Calculated properties

GGA-PBEsol run on cubic LiPdAl2 in Fm-3m finished: calculated density = 5.024 g/cm3, avg. NN distance rNN = 2.619 Å, a = 6.048 Å, avg. NN distance at the Pd site (8 neighbors) = 2.619 Å; vs expt.: a = 6.046 Å (diffraction)
GGA-PBEsol run on hexagonal SrZn5 in P6/mmm finished: calculated density = 6.441 g/cm3, avg. NN distance rNN = 2.700 Å, a = 5.434 Å, c lattice constant = 4.179 Å, d_avg (Zn site to first-shell neighbours) = 2.648 Å; vs expt.: a = 5.549, c = 4.283 Å (D2d)
GGA-PBEsol run on cubic TiSi2 in Fm-3m finished: calculated density = 3.396 g/cm3, avg. NN distance rNN = 2.547 Å, a = 5.882 Å, shortest interatomic distance involving Ti = 2.547 Å; vs expt.: TiSi2 (orthorhombic, Fddd): density 4150 kg/m³, or 4.15 g/cm³
GGA-PBEsol run on rock-salt PbTe, under biaxial strain of +2.25% in the (001) plane finished: calculated density = 7.967 g/cm3, avg. NN distance rNN = 3.216 Å, minimum distance from Te to its nearest neighbors = 3.216 Å, maximum first-shell Te–neighbour separation r_max = 3.294 Å, out-of-plane strain normal to (001) = -0.150 %; vs expt.: unstrained PbTe (NaCl structure, Fm-3m): density 8.25 g/cm³
GGA-PBEsol run on B1 CaS, under uniaxial strain of +2.4% in the [001] direction finished: calculated density = 2.637 g/cm3, avg. NN distance rNN = 2.807 Å, minimum distance from Ca to its nearest neighbors = 2.807 Å, maximum first-shell Ca–neighbour separation r_max = 2.883 Å, average Poisson strain = -0.331 %; vs expt.: unstrained CaS (oldhamite, Fm-3m): density 2.59 g/cm³ (calculated from X-ray cell)
GGA-PBEsol run on tetragonal GeO2 in I41/amd finished: calculated density = 5.508 g/cm3, avg. NN distance rNN = 1.878 Å, a = 3.722 Å, c lattice constant = 9.106 Å, avg. NN distance at the Ge site (6 neighbors) = 1.895 Å; vs expt.: GeO2 (phase not stated): density 4.28 g/cm³
GGA-PBEsol run on rhombohedral GeS in R3m finished: calculated density = 4.495 g/cm3, avg. NN distance rNN = 2.552 Å, a = 3.759 Å, c lattice constant = 9.482 Å, avg. NN distance at the S site (6 neighbors) = 2.691 Å; vs expt.: GeS (amorphous): density 3.31 g/cm³ (red-brown form, specific gravity)
r²SCAN run on fluorite CeO2, under biaxial strain of +0.75% in the (001) plane finished: calculated density = 7.045 g/cm3, avg. NN distance rNN = 2.362 Å, minimum distance from O to its nearest neighbors = 2.362 Å, maximum first-shell O–neighbour separation r_max = 2.362 Å, out-of-plane strain normal to (001) = -0.430 %; vs expt.: unstrained CeO2 (fluorite, Fm-3m): density 7.13 g/cm³
GGA-PBEsol run on Cd2TeS in P-4m2 finished: calculated density = 5.459 g/cm3, avg. NN distance rNN = 2.620 Å, mean separation ⟨d⟩ between tellurium and its 4 closest neighbors = 2.777 Å, mean separation ⟨d⟩ between sulfur and its 4 closest neighbors = 2.567 Å
GGA-PBEsol run on orthorhombic MoWC2 in Pmc21, (2,2) superlattice finished: calculated density = 12.34 g/cm3, avg. NN distance rNN = 2.183 Å, a = 2.818 Å, unit cell dimension b = 5.791 Å, c lattice constant = 5.013 Å, mean separation ⟨d⟩ between tungsten and its 6 closest neighbors = 2.183 Å
GGA-PBEsol run on rock-salt SnSe in Fm-3m finished: calculated density = 6.250 g/cm3, avg. NN distance rNN = 2.972 Å, a = 5.945 Å, avg. NN distance at the Se site (6 neighbors) = 2.972 Å; vs expt.: a = 6.02 Å (halite, 298 K); SnSe (Pnma): density 6.179 g/cm³
GGA-PBEsol run on ScInN2 in P-4m2 finished: calculated density = 5.284 g/cm3, avg. NN distance rNN = 2.107 Å, a = 3.494 Å, c lattice constant = 4.835 Å, avg. NN distance at the In site (4 neighbors) = 2.162 Å
GGA-PBEsol run on tetragonal ScAu2 in I4/mmm finished: calculated density = 13.63 g/cm3, avg. NN distance rNN = 2.850 Å, a = 3.508 Å, c lattice constant = 8.691 Å, avg. NN distance at the Au site (10 neighbors) = 2.880 Å; vs expt.: a = 3.508, c = 8.725 Å (MoSi2 type)
GGA-PBEsol run on cubic Mg3ZnTe4 in P-43m finished: calculated density = 4.219 g/cm3, avg. NN distance rNN = 2.701 Å, a = 6.344 Å, mean separation ⟨d⟩ between zinc and its 4 closest neighbors = 2.654 Å, mean separation ⟨d⟩ between magnesium and its 4 closest neighbors = 2.779 Å
GGA-PBEsol run on cubic Al4SbP3 in P-43m finished: calculated density = 2.983 g/cm3, avg. NN distance rNN = 2.424 Å, a = 5.642 Å, mean separation ⟨d⟩ between phosphorus and its 4 closest neighbors = 2.402 Å, mean separation ⟨d⟩ between antimony and its 4 closest neighbors = 2.575 Å
GGA-PBEsol run on hexagonal HfB2 finished: calculated density = 11.38 g/cm3, avg. NN distance rNN = 2.036 Å, a = 3.127 Å, c lattice constant = 3.448 Å, avg. NN distance at the Hf site (12 neighbors) = 2.496 Å; vs expt.: density 11.21 g/cm³, a = 3.14, c = 3.47 Å (C32)
GGA-PBEsol run on Sr2InTaO6 in I4/m finished: calculated density = 7.092 g/cm3, avg. NN distance rNN = 2.116 Å, a = 5.681 Å, c lattice constant = 8.229 Å, avg. NN distance at the In site (6 neighbors) = 2.138 Å; vs expt.: a = 5.778, c = 8.193 Å (diffraction)
GGA-PBEsol run on cubic NbIr3 in Pm-3m finished: calculated density = 19.00 g/cm3, avg. NN distance rNN = 2.745 Å, a = 3.883 Å, avg. NN distance at the Ir site (12 neighbors) = 2.745 Å; vs expt.: density 18.8 g/cm³ (L12), a = 3.893 Å (diffraction)
GGA-PBEsol run on In in I4/mmm, at 1.5 GPa finished: calculated density = 7.688 g/cm3, ΔV/V0 = -3.112 %; vs expt.: In (distorted fcc, I4/mmm) at ambient pressure: density 7.3 g/cm³
r²SCAN run on cubic CsCaBr3 finished: calculated density = 3.672 g/cm3, avg. NN distance rNN = 3.094 Å, a = 5.714 Å, avg. NN distance at the Br site (2 neighbors) = 2.857 Å; vs expt.: a = 5.69 Å; CsCaBr3 (Pm-3m): density 3.72 g/cm³ (Eu2+-doped)
GGA-PBEsol run on hexagonal ZnTe in P63mc finished: calculated density = 5.731 g/cm3, avg. NN distance rNN = 2.627 Å, a = 4.281 Å, c lattice constant = 7.046 Å, shortest interatomic distance involving Zn = 2.627 Å; vs expt.: a = 4.31, c = 7.09 Å (wurtzite, 298 K); ZnTe (cubic, F-43m): density 5.636 g/cm³ (single crystal, 298 K)
GGA-PBEsol run on wurtzite CdO finished: calculated density = 6.543 g/cm3, avg. NN distance rNN = 2.192 Å, a = 3.638 Å, c lattice constant = 5.687 Å, avg. NN distance at the Cd site (4 neighbors) = 2.198 Å; vs expt.: CdO (rock-salt, Fm-3m): density 8.15 g/cm³
GGA-PBEsol run on orthorhombic VTiSi4 in F222 finished: calculated density = 4.466 g/cm3, avg. NN distance rNN = 2.484 Å, a = 4.650 Å, unit cell dimension b = 8.039 Å, c lattice constant = 8.400 Å, avg. NN distance at the V site (10 neighbors) = 2.611 Å
GGA-PBEsol run on antiperovskite Sc3SnC finished: calculated density = 4.890 g/cm3, avg. NN distance rNN = 2.428 Å, a = 4.484 Å, avg. NN distance at the Sn site (12 neighbors) = 3.171 Å; vs expt.: a = 4.516 Å (cubic antiperovskite)